DFT results

formula & space group & system & theory & remark & result & expt. \\
\hline
ordered Mg0.25Cd0.25Zn0.5S & Cm, #8 & - & SevenNet-0 (machine-learned potential) & without LO-TO splitting & highest zone-center phonon frequency 316 cm-1 & - \\
Pb2BiTaO6 & R-3, #148 & -1% [11-20] uniaxial strain & PBE & - & volume 15.5 Å³/atom & - \\
La2ScFeO6 & Pm, #6 & - & HSEsol & - & largest spin moment on one atom 4.140 μB & - \\
wurtzite GaAs & P63mc & -0.8% uniaxial strain along [1-100] & PBEsol & - & lattice constant a 3.989 Å; lattice constant c 6.617 Å; density 5.240 g/cm³; mean distance to the nearest neighbour 2.452 Å; shortest distance from As to its first shell of neighbours 2.452 Å; longest distance from As to its first shell of neighbours 2.471 Å & unstrained GaAs (F-43m): density 5.32 g/cm³ (semi-insulating); unstrained GaAs (P63mc): a = 3.989, c = 6.564 Å (powder) \\